Simulation summary

Calculations on NaVO$_{2}$S [No. 123] (lattice parameters set to NaTaO$_{2}$S values) with WC (remark: doubtful) yield an electronic density of states near the Fermi level (within about 0.2 eV) of 0.161 states/eV per atom.

Calculations on Cu$_{2}$AuCl$_{3}$ [No. 164] with PBE+D3 yield a mean atomic volume of 18 Å3/atom.

Calculations on Ta$_{6}$CN$_{2}$ [No. 149] with GGA-PBE yield a mean atomic volume of 14 Å3/atom.

Calculations on Si$_{5}$Ge$_{2}$Sn$_{3}$ [No. 8] with GFN1-xTB (tight binding) yield a mean atomic volume of 25 Å3/atom.

With PET-OMAD-S (machine-learned potential), we obtain for Ag$_{3}$Pb$_{3}$AuSb [No. 25] (remark: without LO-TO splitting) a maximum zone-center phonon frequency (no LO-TO splitting) of 128 cm^-1.

With r²SCAN, we obtain for PbAl$_{2}$ZrO$_{6}$ [No. 121] a m$_{h}$* (harmonic average over directions) of 0.768 mₑ.

With PBE+D3(BJ), we obtain for MoSSe [No. 44] a mean atomic volume of 19 Å3/atom.

With GGA-PBE, we obtain for rhombohedral germanium telluride ((0001) biaxial strain, ε = -0.8%) (remark: without LO-TO splitting) a maximum zone-center phonon frequency (no LO-TO splitting) of 141 cm^-1. Measurements on unstrained GeTe (rhombohedral, R3m) find a highest zone-centre phonon of 123 cm⁻¹ (A1 mode, Raman).

Calculations on RhAl$_{3}$ [No. 166] with GGA-PBEsol yield an electronic density of states near the Fermi level (within about 0.2 eV) of 0.455 states/eV per atom and a Fermi-surface average of v$_{F}$ of 5.975 10⁵ m/s.

Calculations on cubic boron nitride ((111) biaxial strain, ε = +3%) with GGA-PBEsol yield a static dielectric constant κ of 7. Experiment gives unstrained BN (cubic, F-43m) a static permittivity of 7.1 (300 K, IR reflectivity).

With PET-OMat-S (machine-learned potential), we obtain for B27-titanium monoboride ((001) biaxial strain, ε = -0.5%) a strain energy of 0.790 meV per atom and an avg. in-plane stress (+ = tension) of -2.404 GPa.

Calculations on MnFe$_{2}$Pd$_{4}$Pt$_{5}$ [No. 25] (uniaxial strain ε = +1% along [010]) with r²SCAN yield a net magnetization of 1.2 μB per atom.

Calculations on Ag3PO4 [C2/c] with GGA-PBE yield a crystallographic density D$_{x}$ of 6.009 g/cc, a ⟨d$_{NN}$⟩ of 1.827 Å, a length of lattice vector a of 10.27 Å, a b-axis length of 4.998 Å, a cell parameter along the c axis of 10.07 Å and a conventional unit cell angle β of 116.5 deg. When Ag3PO4 (cubic, P-43n) is measured, the density is 6.37 g/cm³ (298 K).

Calculations on a 2D slab of MgZnAsCl with PBEsol+D3(BJ) (remark: doubtful) yield an electron affinity χ of 4.3 eV.

With r²SCAN, we obtain for TaWMo$_{2}$P$_{4}$ [No. 25] a longest Mo–neighbour distance in the first coordination sphere of 2.483 Å.

With rigid-ion Morse (force field), we obtain for Zn$_{2}$SnSiO$_{6}$ [No. 146] a mean atomic volume of 10 Å3/atom.

Calculations on lanthanum scandate [No. 156] (lattice parameters set to LaYO$_{3}$ values) with GGA-PBE yield a calculated E$_{gap}$ of 3.3 eV. In the lab, unstrained LaScO3 (Pnma) shows a band gap of 6.0 eV (onset of optical conductivity).

Calculations on MnP-type iridium monosilicide with GGA-PBEsol yield a mean atomic volume of 14 Å3/atom. In experiments on IrSi (Pnma), the volume is 13.99 Å³/atom (diffraction).

With LDA, we obtain for Sc$_{2}$InAlO$_{6}$ [No. 146] ((0001) biaxial strain, ε = +2%) a calculated E$_{gap}$ of 3.5 eV.

With PET-MAD-S 1.6 (machine-learned potential), we obtain for D019 trititanium aluminide a mean atomic volume of 17 Å3/atom. Measurements on it find a volume of 16.72 Å³/atom (300 K, diffraction).

With HSE06@PBE, we obtain for MgZn$_{4}$CdO$_{6}$ [No. 156] a calculated E$_{gap}$ of 1.9 eV.

With PBE+D3(BJ), we obtain for LaVSe$_{4}$ [No. 187] a spin polarization near the Fermi level of 99.55 % and a maximum local spin moment of 1.903 μ_B.

Calculations on AlB$_{2}$As$_{3}$ [No. 187] (at a pressure of 1 GPa) with LDA yield an electronic density of states near the Fermi level (within about 0.4 eV) of 0.262 states/eV per atom.

Calculations on Cu$_{2}$ZrWO$_{6}$ [No. 148] with GGA-PBEsol yield a calculated direct band gap of 0.517 eV.